First-principles data

At the HSEsol level, chalcopyrite SnZnSb2 shows a theoretical largest gap near EF of 0.401 eV and a theoretical E_gap (HOMO-LUMO) of 0.401 eV. Experiment gives it a band gap of 0.4 eV.

According to HISS, Ni incorporated on the Cu sublattice in Cu3CsO2 in P-3m1, #164 (on 1 of 18 sublattice sites) has a theoretical largest gap near EF of 3.147 eV, a theoretical E_gap (HOMO-LUMO) of 3.147 eV, a M_tot per cell of 1 Bohr magnetons and a largest on-site spin moment of 0.957 Bohr magnetons.

At the DFT (r2SCAN) level, CaLiAs in P4/nmm, #129 shows a theoretical largest gap near EF of 1.380 eV and a theoretical E_gap (HOMO-LUMO) of 1.380 eV.

At the DFT (LDA) level, AlGaInN3 in P3m1, #156 shows a theoretical largest gap near EF of 0.847 eV and a theoretical E_gap (HOMO-LUMO) of 0.847 eV.

At the HISS level, Cu2BaO2 in I41/amd, #141 shows a theoretical largest gap near EF of 3.141 eV and a theoretical E_gap (HOMO-LUMO) of 3.141 eV.

According to DFT (r2SCAN), Sb incorporated on the P sublattice (site 6 of 6) in Ga3In4P6As in Imm2, #44 (on 1 of 12 sublattice sites) has a theoretical largest gap near EF of 0.861 eV and a theoretical E_gap (HOMO-LUMO) of 0.861 eV.

At the hybrid DFT (HSE06) level, Ga2MgSiN4 in I-42m, #121 shows a theoretical largest gap near EF of 4.205 eV and a theoretical E_gap (HOMO-LUMO) of 4.205 eV.

According to BLYP, PtS in P42/m, #84 has a theoretical largest gap near EF of 0.215 eV and a theoretical E_gap (HOMO-LUMO) of 0.215 eV. In the lab, PtS (tetragonal, B17, P42/mmc) shows an optical gap of 0.8 eV (polycrystal).

According to RS-DDH, Mg incorporated on the Li sublattice in LiO in C2/m, #12 (4.17% Mg substitution) has a theoretical largest gap near EF of 5.214 eV, a theoretical E_gap (HOMO-LUMO) of 5.214 eV, a M_tot per cell of 1 Bohr magnetons and a largest on-site spin moment of 0.510 Bohr magnetons. In experiments on undoped LiO (P63/mmc), the optical gap is 3.0 eV (powder, 295 K, UV/Vis diffuse reflectance).

At the LAK level, AlB6N4P3 in R3m, #160 shows a theoretical largest gap near EF of 0.401 eV and a theoretical E_gap (HOMO-LUMO) of 0.401 eV.

According to hybrid DFT (HSE06), Bi incorporated on the Ca sublattice in Ag2CaSe2 in P-3m1, #164 (on 1 of 6 sublattice sites) has a theoretical largest gap near EF of 1.707 eV and a theoretical E_gap (HOMO-LUMO) of 0.000 eV.

At the B3LYP level, Ca2BiI in R-3m shows a theoretical largest gap near EF of 2.022 eV and a theoretical E_gap (HOMO-LUMO) of 2.022 eV.

According to hybrid DFT (HSE06), Bi incorporated on the Ca sublattice in MgCaAsO4F in C2/c, #15 (on 1 of 4 sublattice sites) has a theoretical largest gap near EF of 3.736 eV, a theoretical E_gap (HOMO-LUMO) of 2.024 eV, a M_tot per cell of 1 Bohr magnetons and a largest on-site spin moment of 0.278 Bohr magnetons.

At the DFT (LDA) level, Sn incorporated on the Al sublattice (site 1 of 2) in ordered Sc0.375In0.25Al0.375N in P2/m, #10 (on 1 of 6 sublattice sites) shows a theoretical largest gap near EF of 1.608 eV and a theoretical E_gap (HOMO-LUMO) of 0.000 eV.

At the DFT (r2SCAN) level, Cd substituting for Al in chalcopyrite AgAlSe2 in I-42d (1 in 10) shows a theoretical largest gap near EF of 1.648 eV and a theoretical E_gap (HOMO-LUMO) of 0.000 eV. Experimentally, undoped AgAlSe2 (chalcopyrite, I-42d) has a band gap of 2.55 eV.

At the hybrid DFT (HSE06) level, AgMg2O6I in R3, #146 (remark: doubtful) shows a theoretical largest gap near EF of 2.416 eV.

According to DD-PBE0, Ga2Te5 in I4/m, #87 has a theoretical largest gap near EF of 1.396 eV and a theoretical E_gap (HOMO-LUMO) of 1.396 eV. Experiment gives Ga2Te5 (I4/m) a smallest direct gap of 1.36 eV (film, optical absorption corrected for scattering).

According to HSE06+D3(BJ), S incorporated on the Sb sublattice in SbAs3Te6 in P21/m, #11 (on 1 of 4 sublattice sites) has a theoretical largest gap near EF of 0.579 eV and a theoretical E_gap (HOMO-LUMO) of 0.000 eV.

At the DFT (PBEsol) level, a neutral K vacancy in KYGeS4 in P21 (28-atom cell) shows a theoretical largest gap near EF of 2.302 eV and a theoretical E_gap (HOMO-LUMO) of 0.000 eV. When undoped KYGeS4 (P21) is measured, the band gap is 3.15 eV.

At the r²SCAN+rVV10 level, Sn2CdPb3Se6 in P1, #1 shows a theoretical largest gap near EF of 0.589 eV and a theoretical E_gap (HOMO-LUMO) of 0.589 eV.

According to PBEsol+D3(BJ), a neutral Se-site vacancy (site 2 of 3) in ordered GaSe0.75S0.25 in Pmn21, #31 (simulation box of 32 atoms) has a theoretical largest gap near EF of 0.399 eV and a theoretical E_gap (HOMO-LUMO) of 0.399 eV.

At the DFT (r2SCAN) level, a neutral Br-site vacancy (site 2 of 2) in TiBr2 in C2/m, #12 (simulation box of 36 atoms) (remark: doubtful: the cells may be in different spin or electronic states, so their differences needn't come from the stated change) shows a theoretical largest gap near EF of 0.318 eV.

According to hybrid DFT (HSE06), a neutral As vacancy (site 5 of 5) in In4Ga2PAs5 in Pmm2 (24-atom cell) has a theoretical largest gap near EF of 0.392 eV and a theoretical E_gap (HOMO-LUMO) of 0.000 eV.

According to hybrid DFT (HSE06), Mg incorporated on the Au sublattice in AuNa3O2 in P42/mnm, #136 (on 1 of 8 sublattice sites) has a theoretical largest gap near EF of 1.739 eV, a theoretical E_gap (HOMO-LUMO) of 0.645 eV, a M_tot per cell of 1 Bohr magnetons and a largest on-site spin moment of 0.028 Bohr magnetons.